Computed values

Task: estimate the HSE06 result for anhydrous ammonia (NH3) in P6_3/mmc, #194.
Answer: theoretical Eg (direct) 4.23 eV

Q: What does HSE06 give for Na2GeSeCl2 in Pmn21?
A: The theoretical Eg (direct) is 1.19 eV.

Q: What does HSE06 give for AgNbO3 in Ima2?
A: The theoretical Eg (direct) is 3.34 eV.
In experiments on AgNbO3 (Pbcm), the optical gap is 2.8 eV (roughly, at an unstated temperature, by optical absorption, on a polycrystal).

Task: estimate the HSE06 result for cubic perovskite AgZnF3.
Answer: theoretical Eg (direct) 4.57 eV